compound, symmetry, case, functional, remark, result, experiment
NaLaCo6O8, Pm-3, -, DFT-r2SCAN, -, maximum local spin moment 2.550 μ_B, -
LiSrTiH6, F-43m, -2% [111] uniaxial strain, DFT-PBEsol, -, maximum local spin moment 0.641 μ_B; energy relative to the unstrained structure 0.681 meV/atom; applied uniaxial stress (σ > 0 for tension) -0.653 GPa, -
Cd2NiGaO5, Ima2, -, PBE+U, -, maximum local spin moment 1.540 μ_B, -
Cu2NiV3O8, C2/m, -, DFT-r2SCAN, -, maximum local spin moment 1.610 μ_B, -
Cd2V4O9F2, Cm, -, DFT-r2SCAN, -, maximum local spin moment 1.120 μ_B, -
FeGeO3 clinopyroxene, C2/c, -, PBE+U, -, maximum local spin moment 3.750 μ_B, -
EuHgSe2, Pmc2_1, -, PBE+U, -, maximum local spin moment 6.750 μ_B, -
Gd2SeCl4, C2/c, -, PBE+U, -, maximum local spin moment 6.860 μ_B, -
SrCaFeNbO6, F-43m, -, DFT-PBE, not the ground state, maximum local spin moment 3.733 μ_B, -
TiNbO4, Pca2_1, ε_biax = -2.4% in the (100) plane, DFT-PBE, -, maximum local spin moment 0.386 μ_B; energy relative to the unstrained structure 9.789 meV/atom; half-trace of the in-plane stress tensor (compression negative) -5.378 GPa, -
RbCo9Au5, P63/mmc, -, DFT-PBE, -, maximum local spin moment 1.940 μ_B, -
LiCoF4, P2_1/c, -3% [100] uniaxial strain, AM05, not the ground state, maximum local spin moment 3.063 μ_B; energy relative to the unstrained structure 1.839 meV/atom; applied uniaxial stress (σ > 0 for tension) -1.532 GPa, "unstrained LiCoF4 (P21/c): ordered moment 3.62 μB (for Co, 2 K, neutron powder diffraction)"
Y2Mn2S7, Fd-3m, -, DFT-PBEsol, -, maximum local spin moment 2.841 μ_B, -
full-Heusler Co2MnSb, -, -, DFT-r2SCAN, -, "maximum local spin moment 3.597 μ_B; Poisson's ratio (Hill) 0.290; speed of sound (longitudinal, polycrystalline) 5.704 km/s; polycrystalline transverse sound velocity 3.103 km/s; elastic Debye temperature θD 434.8 K", -
CrNbO4, Cmmm, on the lattice of TiNbO4, LAK, -, maximum local spin moment 2.841 μ_B, -
LiSr2Mn3O6, Fmmm, -, PBE+U, -, maximum local spin moment 3.360 μ_B, -
AgMn2InTe4, I-42m, -, rSCAN, -, maximum local spin moment 4.292 μ_B, -
GdZrPt6, P6_3/mmc, -, PBE+U, -, maximum local spin moment 6.870 μ_B, -
Sr2YV3O9, P1, -, DFT-r2SCAN, -, maximum local spin moment 1.640 μ_B, -
Ba3CoVO7, Aea2, -, PBE+U, -, maximum local spin moment 2.880 μ_B, -
Li2ReNi3O8, R-3m, -, PBE+U, -, maximum local spin moment 1.650 μ_B, -
H2InFeO4, Pm, -, DFT-HSE06, -, maximum local spin moment 4.186 μ_B, -
FeNiSiO4, Pnma, -, DFT-r2SCAN, -, maximum local spin moment 3.650 μ_B, -
Pr2TiAlO6, R-3, -0.5% [0001] uniaxial strain, DFT-r2SCAN, -, maximum local spin moment 2.139 μ_B, -